crystal & space group & case & method & volume per atom [Å3/atom] & experiment \\
\hline
Al3As2GaPSb & Pm & - & DFT-HSE06 & 23.8 & - \\
O6Pb3Sn & R-3 & - & DFT-r2SCAN & 14.4 & - \\
F5LaSr & C2/c & - & SevenNet-l3i5 (machine-learned potential) & 15.6 & - \\
Al2As3Ga3P2 & Cm & - & SG4 & 21.6 & - \\
Zn2GeTe4 & I-42m & - & rev-vdW-DF2 & 31.5 & - \\
Br4C6O6Ru2 & C2/m & at 1 GPa & PET-OMat-S+D3(BJ) (machine-learned potential) & 18.4 & - \\
GeLiZn & F-43m & - & AM05 & 16.1 & GeLiZn (P-6m2): volume = 16.49 Å³/atom (diffraction) \\
Ba2BiSbO5 & P21 & - & DFT-r2SCAN & 18.3 & - \\
HgPbS2 & P-4m2 & at 2 GPa & DFT (LDA) & 27.8 & - \\
As2Mg & I4122 & at 3 GPa & PET-MAD-S 1.6 (machine-learned potential) & 22.8 & - \\
Al4P2AsSb & Pmm2 & at 0.5 GPa & PET-OMAD-S+D3(BJ) (machine-learned potential) & 22.2 & - \\
Ga3NP2 & Imm2 & - & PET-OMAD-S (machine-learned potential) & 16.7 & - \\
AuGaMg2Pt & C2/c & - & DFT-HSE06 & 18.2 & - \\
Ga3N6Sc2Y & P-3m1 & - & rMS-RPBEl & 11.2 & - \\
Cd3PClI2 & Pm & - & DFT-PBEsol & 33.0 & - \\
Cl6CsMg2Rb & Fm-3m & - & DFT (LDA) & 23.8 & - \\